Simulation summary

Q: What does SevenNet-l3i5 (machine-learned potential) give for Y₂InC (#166)?
A: The elastic stiffness coefficient c44 is 37.31 GPa, the VRH Poisson's ratio is 0.284, the vL (polycrystal) is 4.786 km s⁻¹, the transverse acoustic velocity vT in polycrystalline form is 2.627 km s⁻¹ and the θD from elastic constants is 308.6 K.

Task: estimate the HSE06 result for CaZnAgSi₂ (#119) (remark: doubtful: it includes the strain energy of another functional's geometry).
Answer: formation energy from the elements -0.29 eV per atom

In experiments on Cu2O (Pn-3m) at ambient pressure, the volume is 12.97 Å³/atom (diffraction).
Q: What does HISS give for Cu₂O (dicopper oxide) (#224) (at 4 GPa)?
A: The average volume per atom is 12.6 A^3/atom.

Task: estimate the WC result for ordered Cs₀.₂₅Rb₀.₂₅Li₀.₅Br₀.₅Cl₀.₅ (#38) (remark: doubtful: it includes the strain energy of another functional's geometry).
Answer: mixing enthalpy with respect to Amm2 CsRbLi₂Br₄ and Amm2 CsRbLi₂Cl₄ 16.39 meV/atom

Q: What does mBEEF give for In₃Al₄P₃As₄ (#160) (remark: doubtful: it includes the strain energy of another functional's geometry)?
A: The formation energy from the elements is -0.50 eV per atom.

Task: estimate the r2SCAN+rVV10 result for BiGeSbSe4 (R3m).
Answer: mh* (harmonic average over directions) 0.323 m₀

Task: estimate the PBEsol result for Hf₃Zn₂In (#123).
Answer: density of states N(E) averaged over approximately EF ± 0.2 eV 0.771 states/eV per atom, G_Hill 51.86 GPa, VRH Young's modulus 135.2 GPa, elastic stiffness coefficient c11 163.1 GPa, elastic stiffness coefficient c12 90.14 GPa and elastic stiffness coefficient c13 92.94 GPa

Task: estimate the LDA result for V2S5 (P21/m) (+1% biaxial strain in the (001) plane, other dimensions held).
Answer: calculated band gap 0.00 eV

Q: What does HSE06 give for CoFBr (#11)?
A: The largest local magnetic moment (spin contribution) is 2.672 Bohr magnetons.

Task: estimate the MS1 result for La2Ni8SiGe (Immm) (remark: doubtful: it includes the strain energy of another functional's geometry).
Answer: formation energy from the elements -0.45 eV per atom

Q: What does r2SCAN give for Li3SbS4 (P-43m)?
A: The lowest q = 0 optical phonon frequency ν_opt (minus sign if imaginary) is 126.2 cm-1.

Task: estimate the PBEsol result for Mg6GeO8 (Fm-3m).
Answer: electron band mass 0.36 m₀

Q: What does LDA give for ZrPtSe₂Te₂ (#156)?
A: The average volume per atom is 23.5 A^3/atom.

Q: What does rVV10 give for Cu₂SiO₃ (#36) (-1.6% biaxial strain in the (100) plane)?
A: The strain energy Es is 3.043 meV/atom and the average in-plane stress (tensile positive) is -1.983 GPa.

Q: What does r2SCAN give for ordered RbIn₀.₅Al₀.₅S₂ (#10)?
A: The average distance from the Al site to its 6 nearest neighbors is 2.510 Å.

Q: What does PET-OMat-S (machine-learned potential) give for MgLaAu2Zn2 (P-3m1)?
A: The lowest q = 0 optical phonon frequency ν_opt (minus sign if imaginary) is 51.91 cm-1.

Task: estimate the r2SCAN result for Fe₂Co (#139) (at 12 GPa).
Answer: density of states N(E) averaged over approximately EF ± 0.2 eV 0.380 states/eV per atom, ⟨vF⟩ 5.698 10⁵ m/s, spin polarisation of the electronic states near the Fermi level -28.32 % and largest local magnetic moment (spin contribution) 2.872 Bohr magnetons

Task: estimate the r2SCAN result for ordered Al₀.₅In₁.₅S₃ (#8).
Answer: formation energy from the elements -0.85 eV per atom

Q: What does PBEsol give for alpha-zinc pyrovanadate (-1.5% uniaxial strain along [001])?
A: The lowest q = 0 optical phonon frequency ν_opt (minus sign if imaginary) is 70.39 cm-1, the average high-frequency dielectric constant is 4.486 and the long-wavelength index of refraction (isotropic average) is 2.118.

Task: estimate the SCAN result for BaZn3Si (I4mm).
Answer: density of states N(E) averaged over approximately EF ± 0.2 eV 0.376 states/eV per atom

Task: estimate the HISS+SOC result for BaCuSn (#129).
Answer: density of states N(E) averaged over approximately EF ± 0.2 eV 0.506 states/eV per atom

Q: What does HSE06 give for Cu2NiO2 (P-3m1)?
A: The lowest q = 0 optical phonon frequency ν_opt (minus sign if imaginary) is -198.9 cm-1.

Task: estimate the HSE06 result for KGaSe2 (I4/mcm).
Answer: formation energy from the elements -1.06 eV per atom

Task: estimate the PBEsol result for Rb₂LaBiS₄ (#10).
Answer: mh* (harmonic average over directions) 0.647 m₀, G_Hill 22.91 GPa, VRH Young's modulus 57.98 GPa, VRH Poisson's ratio 0.265 and vL (polycrystal) 3.925 km s⁻¹